Measurements on unstrained Ni (Fm-3m) find a band gap of 0 eV (a metal, no gap).
Q: What does r²SCAN give for Ni ((111) biaxial strain, ε_∥ = -1.5%, ε_⊥ = 0)?
A: The calculated electronic band gap is 0.00 eV.

Task: estimate the PET-OMat-S (machine-learned potential) result for wurtzite GeSi [P6₃mc].
Answer: S-wave velocity of the polycrystalline material 3.692 km/s and θ_D from elastic constants 433.8 K

Task: estimate the r²SCAN result for BaSr2O3 [P-3m1].
Answer: wavenumber of the lowest-lying optical phonon at the Brillouin zone centre (negative if imaginary) 67.62 cm-1

Q: What does SevenNet-l3i5 (machine-learned potential) give for Li₂NbO₆Ta [R-3]?
A: The wavenumber of the lowest-lying optical phonon at the Brillouin zone centre (negative if imaginary) is -99.80 cm-1.

Task: estimate the PET-OMat-S (machine-learned potential) result for CoTiAl2 [P4/mmm].
Answer: volume 13.9 Å3/atom

Q: What does r²SCAN give for SSbTe₂Y₂ [P-3m1]?
A: The unit cell dimension a is 3.991 angstrom, the cell length c is 12.25 angstrom, the density is 5.765 g/cm3 and the average nearest-neighbor distance is 2.984 angstrom.

Task: estimate the GGA-PBEsol result for GeSiO4 [I-4m2] (on the lattice of ZrSiO4).
Answer: average nearest-neighbor distance 1.895 angstrom and average distance from the Ge site to its 6 nearest neighbors 1.980 angstrom

Task: estimate the PET-OMAD-S (machine-learned potential) result for Ga3AlO6 [R3] (+3% biaxial strain in the (0001) plane).
Answer: E_strained − E_unstrained 23.14 meV atom⁻¹ and mean biaxial stress (tension positive) 12.73 GPa